Computed values

| crystal | space group | case | theory | remark | volume [Å³ per atom] | experiment |
|---|---|---|---|---|---|---|
| Al4GeO8 | C2/m, monoclinic | - | r²SCAN | - | 9.9 | - |
| ZrMo2Te6 (zirconium molybdenum telluride) | P-31m, trigonal | - | rVV10 | - | 27.9 | - |
| CuAlSeS | Pm, monoclinic | - | PBEsol | - | 23.6 | - |
| Cu5Ga | Cmmm | - | PBEsol | - | 11.8 | - |
| Sn5Si2C | P3m1, trigonal | - | PBEsol | - | 25.8 | - |
| CaCuGa3 | F222 | - | PET-MAD-S 1.6 (machine-learned potential) | - | 18.2 | - |
| Co6Zn3Si2Ge | Cmmm | - | OFR2 | - | 11.0 | - |
| tantalum diselenide (TaSe2) | R-3m, rhombohedral | - | rVV10 | - | 23.2 | TaSe2 (P63/mmc): volume = 21.75 Å³/atom (diffraction) |
| MgPd3Ni2 intermetallic | P-3m1, trigonal | - | PET-OMat-S (machine-learned potential) | - | 13.9 | - |
| V8Pd intermetallic | I4/mmm, tetragonal | P = 3 GPa | r2SCAN+SOC | - | 13.2 | - |
| SrMg2PAs | P3m1, trigonal | - | PET-MAD-S 1.6 (machine-learned potential) | - | 24.1 | - |
| ordered AlP0.5Sb0.5 | I-42d, tetragonal | - | HSE06 | - | 24.5 | - |
| Ba2SrY intermetallic | Pmmm, orthorhombic | - | TM | - | 47.9 | - |
| Na2AcLuTe4 (sodium actinium lutetium telluride) | P2/m, monoclinic | - | HSE06 | - | 34.0 | - |
| nickel metasilicate (NiSiO3) | R-3, rhombohedral | uniaxially strained by -1.5% along [0001] | PBEsol | - | 8.6 | - |
| TaZn5 | P-62m | - | PBEsol | - | 14.4 | - |
| MgLa2 intermetallic | Cmcm, orthorhombic | (001) biaxial strain, ε = -0.5% | r²SCAN | - | 33.7 | - |
| karelianite (vanadium trioxide) | - | (11-20) biaxial strain, ε = -1% | HSE06 | doubtful: it relaxed to a cell whose proportions differ from the given one's by over 8% | 10.0 | unstrained V2O3 (R-3c): volume = 9.88 Å³/atom (diffraction) |
| ordered Ga0.75Al0.25N | P3m1, trigonal | (0001) biaxial strain, ε = -2.4% | PET-MAD-S 1.6 (machine-learned potential) | - | 10.7 | - |
| Sc2RuNi intermetallic | P4/mmm, tetragonal | P = 10 GPa | AM05 | - | 14.6 | - |
| gallium vanadate (GaVO4) | I-4, tetragonal | P = 2 GPa | r²SCAN | doubtful: two programs disagree under PBEsol | 15.9 | - |
| La2Ni2GaAs (lanthanum nickel gallium arsenide) | P-6m2, hexagonal | - | HSE06 | - | 21.1 | - |
| ordered HgSn0.5Ge0.5As2 | I-42m, tetragonal | - | TM | - | 26.6 | - |
| InAl3AsSb3 | Cm | at 2 GPa | r²SCAN | - | 28.0 | - |